Calculated properties

Task: estimate the r2SCAN result for SnI2 (space group Pmma).
Answer: highest hole effective mass in any crystal direction 1.30 mₑ, splitting between the top two valence bands at the VBM 0.17 eV, smallest splitting between the lowest and next conduction bands near the conduction band minimum 0.95 eV, minimum splitting between the top two valence bands near the VBM 0.01 eV and average intralayer effective mass of electrons at the r²SCAN level 0.15 mₑ

Experiment gives Li2BaSnSe4 (I-42m) a band gap of 2.18 eV (powder).
Task: estimate the HSE06 result for Li2BaSnSe4 (space group I-42m).
Answer: theoretical band gap 2.61 eV